Calculated properties

orthorhombic Cd₃HgSeS₃ [No. 46] was studied in Stillinger-Weber (force field), where its volume equals 26 Å³ per atom. Within DFT-r2SCAN, Sn3Ge2SiN8 [R3m] (-0.5% uniaxial strain along [1-100]) is found to have a volume of 11 Å³ per atom. Within DFT-HSE06, monoclinic K₂ZrTiO₆ [No. 8] (uniaxial strain ∥ [100]: +0.8%) is found to have a volume of 13 Å³ per atom. orthorhombic Mo₂RhAg₅ [No. 38] was studied in PET-OMat-S (machine-learned potential), where its volume equals 17 Å³ per atom. Within DFT-PBEsol, TiFe6Ge6 [Immm] is found to have a volume of 13 Å³ per atom. As measured, TiFe6Ge6 (P6/mmm) has a volume of 13.37 Å³/atom (diffraction). Within PET-OMat-S (machine-learned potential), Hf3Zr3PtNi [R3] is found to have a volume of 20 Å³ per atom. tetragonal Ba₂MnSO₆ [No. 123] was studied in MACE-MPA-0 (machine-learned potential) (remark: not the ground state), where its volume equals 13 Å³ per atom. CdZnSSe [P2/m] was studied in DFT-PBEsol, where its volume equals 19 Å³ per atom.